DFT results

Ta6NiRh5 (Immm, orthorhombic) | DFT (r2SCAN) | cell volume per atom: 15 Å³/atom
RhTa3S6 (P6_322, hexagonal) | DFT (r2SCAN) | cell volume per atom: 17 Å³/atom
akermanite Ca2MgSi2O7 | DFT (r2SCAN) | cell volume per atom: 13 Å³/atom; vs experiment: volume 12.81 Å³/atom (300 K, diffraction)
Ca2IrSi2 (C2/m, monoclinic) | DFT (r2SCAN) | cell volume per atom: 20 Å³/atom